Computed values

rhombohedral MgSiN2 (magnesium silicon nitride) (R3m, rhombohedral) by PBE -> calculated direct gap E_g,dir 1.440 eV [observed: MgSiN2 (Pna21): smallest direct gap = 6.35 eV (film, optical transmittance)]
rhombohedral InGa2Al2P5 (R3m, rhombohedral), (11-20) in-plane biaxial strain of +3% by RPBE -> calculated direct gap E_g,dir 0.974 eV
CdZnSSe (Cm), +1.5% biaxial strain in the (010) plane by PBE -> calculated direct gap E_g,dir 0.830 eV [observed: Cd0.5Zn0.5S0.5Se0.5 (wurtzite, P63mc): band gap = 2.43 eV (film, 300 K, optical transmission)]
rhombohedral ZnSnN2 (zinc tin nitride) (R-3m, rhombohedral), keeping the ZnGeN2 lattice by PBE0@PBE -> calculated direct gap E_g,dir 3.403 eV
orthorhombic ordered Si0.75Ge0.25O2 (Pmmm, orthorhombic), +0.5% uniaxial strain parallel to [100] by GLLB-SC -> calculated direct gap E_g,dir 6.544 eV
tetragonal GeSe2 (germanium diselenide) (I-42d, tetragonal) by PBEsol -> calculated direct gap E_g,dir 1.602 eV [observed: GeSe2 (P21/c): band gap = 2.5 eV (crystalline)]
wurtzite indium(III) phosphide (P63mc, hexagonal) by PBEsol -> calculated direct gap E_g,dir 0.637 eV [observed: InP (P63mc): band gap = 1.42 eV (nanostructure, 300 K, photoluminescence)]
trigonal ordered Al0.5Ga0.5Sb (P3m1, trigonal) by LDA (remark: doubtful: the gap is so narrow that the bands may be crossed or inverted) -> calculated direct gap E_g,dir 0.077 eV
monoclinic GeSi2N4 (Cc, monoclinic), (010) in-plane biaxial strain of -0.5% by HSE06@PBE -> calculated direct gap E_g,dir 4.774 eV
β-Sn3N4 (P63/m) by HSE06@PBE -> calculated direct gap E_g,dir 1.310 eV [observed: Sn3N4 (γ, spinel, Fd-3m): band gap = 1.55 eV]
tetragonal ordered GeS0.2Te0.8 (I4/mmm, tetragonal) by HSE06 -> calculated direct gap E_g,dir 0.286 eV
In2S3 (indium(III) sulfide), 2D sheet by PBE -> calculated direct gap E_g,dir 1.254 eV
rhombohedral ordered CdS0.5Se0.5 (R3m, rhombohedral) by HSE06 -> calculated direct gap E_g,dir 1.721 eV
trigonal GeC5 (P3m1, trigonal), (0001) in-plane biaxial strain of +2.4% by GW (G0W0 from PBE) -> calculated direct gap E_g,dir 3.498 eV
monoclinic GeSi2 (C2/m, monoclinic) by HSE06@PBE -> calculated direct gap E_g,dir 0.933 eV
cubic BaSrHfTiO6 (F-43m, cubic) by LDA -> calculated direct gap E_g,dir 2.458 eV
trigonal CdSiNSb (P3m1, trigonal), at p = 0.5 GPa by PBE0 -> calculated direct gap E_g,dir 0.855 eV
rhombohedral GeBi2Te4 (R3m, rhombohedral) by LDA -> calculated direct gap E_g,dir 0.387 eV [observed: GeBi2Te4 (R-3m): optical gap = 0.23 eV (298 K)]
orthorhombic ordered Hf0.75Zr0.25O2 (Amm2, orthorhombic) by PBEsol -> calculated direct gap E_g,dir 4.505 eV
tetragonal YPb2TaO6 (P4/mmm, tetragonal), at p = 12 GPa by PBE0@PBE -> calculated direct gap E_g,dir 3.860 eV
cubic aluminium phosphide by r2SCAN -> calculated direct gap E_g,dir 3.924 eV [observed: smallest direct gap = 3.62 eV (zincblende, 298 K)]
1T-hafnium diselenide, (0001) in-plane biaxial strain of +2% by PBE+rVV10L -> calculated direct gap E_g,dir 1.396 eV [observed: unstrained HfSe2 (1T, P-3m1): smallest direct gap = 2.02 eV (reflectivity)]
GaAl2B3N6 (P3m1) by GW (G0W0 from PBE) -> calculated direct gap E_g,dir 5.281 eV
GeSb2Te4 (GST124), 2D sheet, uniaxial strain ε_xx = +2%, x ∥ shortest lattice vector by GLLB-SC -> calculated direct gap E_g,dir 1.354 eV
orthorhombic ordered Hf0.75Ti0.25O2 (Amm2, orthorhombic) by HSEsol -> calculated direct gap E_g,dir 4.347 eV
rhombohedral SrPb3S2Se2 (R-3m, rhombohedral) by WC -> calculated direct gap E_g,dir 0.682 eV
monoclinic HfMoO5 (Pm, monoclinic), at p = 2.5 GPa by HSE06 -> calculated direct gap E_g,dir 2.697 eV
trigonal HfZrS3Se (P3m1, trigonal), -1% uniaxial strain parallel to [0001] by LDA -> calculated direct gap E_g,dir 1.148 eV
HgBe3S2Se2 (Pmm2) by r2SCAN+SOC -> calculated direct gap E_g,dir 1.865 eV
cubic PbZrO3 (PZO) (Pm-3m, cubic), at p = 5 GPa by LDA -> calculated direct gap E_g,dir 2.369 eV
3C-silicon carbide (F-43m, cubic), +2.4% shear deformation between [001] and [110] by GFN1-xTB (tight binding) -> calculated direct gap E_g,dir 3.735 eV [observed: unstrained SiC (3C, F-43m): smallest direct gap = 6.0 eV (298 K)]
Bi3AsSe6, 2D sheet by PBE -> calculated direct gap E_g,dir 1.140 eV